{"compound": "CaPt₂Al₉", "space_group": "P6/mmm", "system": "under biaxial strain of +2% in the (0001) plane", "method": "LAK", "computed band gap [eV]": 0.00}
{"compound": "Fe₅Co₃Pt₂", "space_group": "P4/mmm", "system": "under biaxial strain of -3% in the (001) plane", "method": "MACE-MPA-0 (machine-learned potential)", "average volume per atom [Å3/atom]": 12.4}
{"compound": "ordered Ni₃Ga₀.₅Al₀.₅", "space_group": "P4/mmm", "system": "at p = 4.5 GPa", "method": "AM05", "remark": "doubtful: the average over energy may be far from the value at the Fermi level itself, and can even change the other way", "electronic density of states near the Fermi level (within about 0.2 eV) [states/eV per atom]": 1.019}
{"compound": "KNaH2Te2", "space_group": "Pm", "method": "GLLB-SC", "computed direct band gap [eV]": 4.533}
{"compound": "BiP", "space_group": "R3m", "method": "PBE", "remark": "doubtful: the gap is so narrow that the bands may be crossed or inverted", "computed band gap [eV]": 0.12}
{"compound": "LaCo₂As₂", "space_group": "I4/mmm", "method": "PBEsol", "average volume per atom [Å3/atom]": 16.7, "measured": "volume = 17.21 Å³/atom (298 K, diffraction)"}
{"compound": "TiNbCo4Al2", "space_group": "P-4m2", "method": "PBE", "formation energy [eV per atom]": -0.29}
{"compound": "Zn2GaAl3O8", "space_group": "Cm", "method": "MACE-MPA-0 (machine-learned potential)", "average volume per atom [Å3/atom]": 10.4}
{"compound": "Cd3Zn5S8", "space_group": "P3m1", "system": "+2% uniaxial strain along [1-100]", "method": "r2SCAN", "average volume per atom [Å3/atom]": 21.8}
{"compound": "SiTa", "space_group": "I4̄m2", "method": "PBE", "average volume per atom [Å3/atom]": 16.9}
{"compound": "LaMnSbO₆", "space_group": "P3̄1c", "method": "r2SCAN", "net magnetic moment μ [μB/atom]": 0.33}
{"compound": "BiScO₃", "space_group": "I4/mcm", "method": "LDA", "computed band gap [eV]": 0.91}
{"compound": "ordered CdSe₀.₅Te₀.₅", "space_group": "R3m", "method": "Stillinger-Weber (force field)", "Debye temperature ΘD from the average sound velocity [K]": 216.3}
{"compound": "LiCo₆N₄", "space_group": "P6̄m2", "method": "PBE", "remark": "doubtful", "formation energy [eV per atom]": 0.27}
{"compound": "SnPtS₄", "space_group": "P3m1", "method": "PBE+D3(BJ)", "a-axis length [Å]": 3.606, "unit-cell edge length c [Å]": 21.81, "mass density [g/cc]": 5.980, "mean nearest-neighbor separation [Å]": 2.482}
{"compound": "A-type Y₂O₃", "method": "r2SCAN", "computed direct band gap [eV]": 5.308, "measured": "Y2O3 (Ia-3): band gap = 5.5 eV"}
{"compound": "BaSrTi2O6", "space_group": "Cm", "system": "+3% biaxial strain in the (001) plane", "method": "PBE0", "computed direct band gap [eV]": 4.981, "measured": "BaSrTi2O6 (alloy, Pm-3m): smallest direct gap = 3.96 eV (film, optical transmittance)"}
{"compound": "cubic TiO₂", "space_group": "Fm3̄m", "method": "WC", "average volume per atom [Å3/atom]": 9.2, "measured": "TiO2 (P42/mnm): volume = 10.41 Å³/atom (diffraction)"}
{"compound": "NbWMo2S8", "space_group": "Pmm2", "system": "at 3 GPa", "method": "PBE+D3(BJ)", "average volume per atom [Å3/atom]": 16.8}
{"compound": "LaLuO3", "space_group": "R-3c", "system": "at 12 GPa", "method": "MACE-MPA-0 (machine-learned potential)", "average volume per atom [Å3/atom]": 13.7}
{"compound": "ordered GeS₀.₇₅Se₀.₂₅Te", "space_group": "P3m1", "method": "rev-vdW-DF2", "electronic density of states near the Fermi level (within about 0.4 eV) [states/eV per atom]": 0.619}
{"compound": "MnIr6Ni5", "space_group": "P4/mmm", "method": "PBE", "formation energy [eV per atom]": 0.00}
{"compound": "wurtzite AlSb", "space_group": "P6₃mc", "method": "PBE0", "computed band gap [eV]": 2.19, "measured": "AlSb (zincblende, F-43m): band gap = 1.6 eV (0 K)"}
{"compound": "In5Al3N8", "space_group": "C2/m", "system": "-0.5% biaxial strain in the (010) plane", "method": "PBEsol", "average volume per atom [Å3/atom]": 10.9}